DFT results

[GGA-PBEsol] TiSiO4 [I41md], on the lattice of GeSiO4: hole mass (harmonic mean over directions) = 1.537 m_e
[GFN1-xTB (tight binding)] GeSi2 [C2/m], -4.5% biaxial strain in the (001) plane: energy relative to the unstrained cell = 52.92 meV/atom, mean in-plane stress, positive in tension = -8.660 GPa
[GGA-PBE] Sn₃Si₂Ge₅ [R3m], +1.6% strain along the [0001] axis, no transverse cell relaxation: mean distance to the nearest neighbour = 2.557 Å, shortest distance from Si to its first shell of neighbours = 2.461 Å, longest distance from Si to its first shell of neighbours = 2.662 Å
[PET-OMAD-S (machine-learned potential)] hcp Rh, under uniaxial strain of -0.5% in the [0001] direction: volume = 13.5 Å³ per atom; vs lab value: unstrained Rh (Fm-3m): volume 13.75 Å³/atom (diffraction)
[GGA-PBE] GeSi₂O₆ [C222], +2% strain along the [100] axis, no transverse cell relaxation (remark: doubtful): shortest distance from Ge to its first shell of neighbours = 1.766 Å, longest distance from Ge to its first shell of neighbours = 1.766 Å
[GGA-PBEsol] Li₂NiW₂O₈ [P-1], under biaxial strain of -1.5% in the (010) plane: magnetic moment = 0.15 μB per atom
[GGA-PBEsol] kesterite Ag₂ZnSiSe₄, under uniaxial strain of +2% in the [100] direction: electron effective mass = 0.08 electron masses
[LDA] Pb₃SnO₄ [Imma]: computed band gap = 0.80 eV
[GGA-PBEsol] alpha-quartz GeO2 [P3221]: computed band gap = 3.18 eV; vs lab value: band gap 6.6 eV (hexagonal, quartz type)
[GGA-PBE] layered LiCoO2 [R-3m]: computed smallest direct gap = 1.066 eV
[GGA-PBE] FePd3B2 [Fmm2] (remark: not the ground state): magnetic moment = 0.43 μB per atom
[GFN1-xTB (tight binding)] SiSn [Imm2], -2% uniaxial strain along [100]: energy relative to the unstrained cell = 2.600 meV/atom, uniaxial stress, positive in tension = -1.442 GPa
[SevenNet-0 (machine-learned potential)] NdRuO₃ [Pm-3m]: elastic constant C11 = 249.8 GPa, elastic constant C12 = 131.7 GPa, elastic constant C44 = -6.69 GPa
[PBE+U] Co₃Nb₄O₁₂F₂ [R-3m]: formation energy = -2.42 eV per atom
[LAK] In₂GaAs₂Sb [P3m1]: density of states within about 0.2 eV of the Fermi level = 0.051 states/eV per atom
[PET-OMat-S (machine-learned potential)] RuNiPt₂ [P4/mmm] (remark: without LO-TO splitting): highest zone-center phonon = 207 cm⁻¹
[GGA-PBE] Hf₂PbSiO₈ [I-4m2]: formation energy = -2.52 eV per atom
[GGA-PBE] MoSSe, sheet, on the lattice of GeSSe (remark: doubtful): work function = 5.37 eV
[GGA-PBE] Al₄As₃P [P-43m]: lowest optical phonon at the zone centre (negative if imaginary) = 99.83 cm⁻¹, mean electronic relative permittivity = 9.162, long-wavelength refractive index (mean over directions) = 3.027, birefringence (extraordinary less ordinary index) = 0.000
[HSE] Ba₂ZrTiO₆ [Pmm2], under uniaxial strain of -0.75% in the [001] direction: computed band gap = 3.85 eV; vs lab value: unstrained Ba2ZrTiO6 (alloy, Pm-3m): band gap 3.3 eV (diffuse reflectance)
[r²SCAN] α-NiS [P63/mmc], -1.2% biaxial strain in the (11-20) plane (remark: doubtful): mean Fermi velocity = 3.659 10⁵ m/s
[GGA-PBE] MnFe4Pt2Ni3 [P4mm]: density of states within about 0.2 eV of the Fermi level = 0.800 states/eV per atom, spin polarisation near the Fermi level = -49.73 %, largest spin moment on one atom = 3.440 μB
[GFN1-xTB (tight binding)] SiGe [Imm2]: volume = 24.3 Å³ per atom
[MACE-MPA-0+D3(BJ) (machine-learned potential)] Au₂HgSiTe₄ [I-42m]: shear modulus (Hill average) = 8.68 GPa, Young's modulus (Hill average) = 24.59 GPa, elastic constant C11 = 58.30 GPa, elastic constant C12 = 49.19 GPa, elastic constant C13 = 45.08 GPa, elastic constant C33 = 51.45 GPa
[r²SCAN] HfPN₃ [Amm2]: density = 5.905 g/cm³, mean distance to the nearest neighbour = 1.723 Å, lattice constant a = 2.963 Å, lattice constant b = 5.475 Å, lattice constant c = 8.720 Å, mean distance from the Hf site to its 5 nearest neighbours = 2.085 Å
[LDA] PdAuSn8 [C222], -1.5% uniaxial strain along [010]: computed band gap = 0.00 eV
[PET-OMAD-S (machine-learned potential)] WO3 [Pm-3m], +0.5% biaxial strain in the (001) plane (remark: without LO-TO splitting): highest zone-center phonon = 580 cm⁻¹
[GGA-PBE] Mg5S2Se2Te [R3m]: volume = 26.6 Å³ per atom
[PET-OMat-S (machine-learned potential)] Si2VMo2N5 [R3m]: volume = 9.0 Å³ per atom
[GGA-PBEsol] TaRu [P4/mmm], +3.6% uniaxial strain along [100]: volume = 15.6 Å³ per atom; vs lab value: unstrained TaRu (P4/mmm): volume 15.79 Å³/atom (diffraction)
[r2SCAN+rVV10] W3Mo5N8 [P-6m2], at 2 GPa: density of states within about 0.4 eV of the Fermi level = 0.361 states/eV per atom
[MACE-MPA-0 (machine-learned potential)] CuZnCr4O8 [I-4m2], +1.2% biaxial strain in the (100) plane: volume = 10.9 Å³ per atom